Simulation summary

A sheet of BiSbSeTe2 [R3m] (2 layers) was studied in DFT-HSE06 (remark: doubtful), where its electron affinity χ equals 5.07 eV. The (11-20) surface of NaBeAs [P63/mmc] (3.8 Å film) was studied in DFT-PBEsol, where its electron affinity χ equals 2.67 eV. Within optB88-vdW, a two-dimensional (2D) nanosheet of SnZrO₄ is found to have an electron affinity χ of 5.89 eV. As measured, the (110) surface of AlSb (F-43m) has an electron affinity of 3.6 eV ((110) face, photoelectric threshold minus the band gap). Within DFT-PBE, the (110) face of AlSb [F4̄3m] (film thickness 6.6 Å) is found to have an electron affinity χ of 4.84 eV. Experimentally, HfO2 (phase not stated) has an electron affinity of 2.7 eV. The (100) face of tetragonal HfO₂ (film thickness 7.1 Å) was studied in rev-vdW-DF2, where its electron affinity χ equals 2.39 eV. A two-dimensional (2D) nanosheet of Pd₃P₂S₈ [P3̄m1] (3-layer-thick film) was studied in DFT-r2SCAN, where its electron affinity χ equals 4.76 eV. The (110) face of Ge [Ia3̄] (4.9 Å layer with hydrogen surface passivation) was studied in BLYP, where its electron affinity χ equals 3.26 eV. Within DFT-HSE06, a sheet of WSSe [R3m] (3 layers) (remark: doubtful) is found to have an electron affinity χ of 3.15 eV.